Simulation summary

| formula | symmetry | method | volume [Å³/atom] | experiment |
|---|---|---|---|---|
| HfSnSi2O8 | Immm | MACE-MPA-0 (machine-learned potential) | 10.2 | - |
| B2 NiAl | Pm-3m | PBE | 12.1 | volume = 11.96 Å³/atom (diffraction) |